formula; space group; case; experiment; method; remark; result
CoCd; No. 187; -; -; MACE-MPA-0 (machine-learned potential); without LO-TO splitting; top optical phonon 199 cm-1
W3MoSe8; P-6m2; +1% uniaxial strain along [11-20]; -; LDA+SOC; -; theoretical smallest direct gap 1.004 eV
ordered Zr0.5Ti0.5O2; No. 119; under biaxial strain of +4.5% in the (001) plane; unstrained Zr0.5Ti0.5O2 (alloy, Pbcn): band gap = 3.65 eV (diffuse reflectance at room temperature); hybrid DFT (HSE06); -; theoretical smallest direct gap 3.705 eV
In4GaAlP6; No. 8; -; -; DFT-PBEsol; -; energy of formation -0.29 eV/atom
SrPbZrTiO6; No. 99; +3% strain along the [001] axis, no transverse cell relaxation; -; hybrid DFT (HSE06); -; theoretical smallest direct gap 3.899 eV
Ga3AlO6; R3; +3% biaxial strain in the (0001) plane; -; DFT-PBE; -; mean electron mass 0.23 m_e
TiNbO4; No. 65; -; -; DFT-PBE; -; volume 11.4 Å³/atom
Co3PdSi4; No. 146; +1% uniaxial deformation along [0001]; -; DFT-PBE; -; theoretical band gap 0.00 eV
ordered MoSe0.75Te1.25; No. 156; -; -; HSE06@PBE; -; theoretical band gap 0.52 eV
Y2ScInN4; I4/mmm; -2% biaxial strain in the (110) plane; -; PET-OMAD-S+D3(BJ) (machine-learned potential); -; "energy relative to the unstrained cell 12.23 meV/atom; mean in-plane stress, positive in tension -7.796 GPa"
TaPbSe2; No. 187; -3% strain along the [11-20] axis, no transverse cell relaxation; -; DFT (LDA); -; "mean distance to the nearest neighbour 2.655 Å; shortest distance from Ta to its first shell of neighbours 2.549 Å; longest distance from Ta to its first shell of neighbours 2.566 Å"
beta-tridymite SiO2; P63/mmc; -1.6% biaxial strain in the (10-10) plane; unstrained SiO2 (P63/mmc): volume = 15.23 Å³/atom (diffraction); non-SCC DFTB (tight binding); -; volume 16.0 Å³/atom
BePTe3; -; atomically thin sheet; -; revPBE; -; ionization energy 4.93 eV
Ge7SeTe6; No. 146; under biaxial strain of -2.4% in the (0001) plane; -; PET-MAD-S 1.6 (machine-learned potential); -; "energy relative to the unstrained cell 6.463 meV/atom; mean in-plane stress, positive in tension -1.526 GPa"
CuAl5; No. 164; -1.5% uniaxial deformation along [0001]; -; EAM (force field); -; "energy relative to the unstrained cell 0.884 meV/atom; uniaxial stress, positive in tension -1.181 GPa"
cubic perovskite YAlO3; Pm-3m; at 5 GPa; YAlO3 (P63/mmc) at ambient pressure: volume = 12.34 Å³/atom (diffraction); DFT (r2SCAN); -; volume 9.8 Å³/atom
Al3BP2As2; No. 25; -; -; DFT-PBE; -; "shear modulus (Hill average) 50.49 GPa; Young's modulus (Hill average) 126.4 GPa; Poisson's ratio (Hill average) 0.251; Vickers hardness (empirical estimate) 7.625 GPa; longitudinal speed of sound in a polycrystal 6.890 km/s"
Sr2ScTaO6; P4/mmm; -; -; PW91; -; energy of formation -3.30 eV/atom
CdF2; -; sheet, +2% biaxial strain in its plane; -; hybrid DFT (HSE06); -; ionization energy 10.15 eV
omega-phase Ti; -; under biaxial strain of +0.8% in the (11-20) plane; unstrained Ti (P63/mmc): volume = 17.66 Å³/atom (diffraction); MACE-MPA-0 (machine-learned potential); -; volume 17.1 Å³/atom
L12 CuAu3; -; -; -; DFT-PBEsol; -; bulk modulus 173 GPa
Ge3S2Te; No. 164; -; -; PET-MAD-S 1.6 (machine-learned potential); -; lowest optical phonon at the zone centre (negative if imaginary) -138.7 cm⁻¹
BaSr2Sn3O9; No. 65; -; -; MACE-MPA-0 (machine-learned potential); -; energy of formation -2.34 eV/atom
TlGaSeTe; No. 5; under +3.38% shear between [100] and [010]; -; PBE0@PBE; -; theoretical smallest direct gap 1.616 eV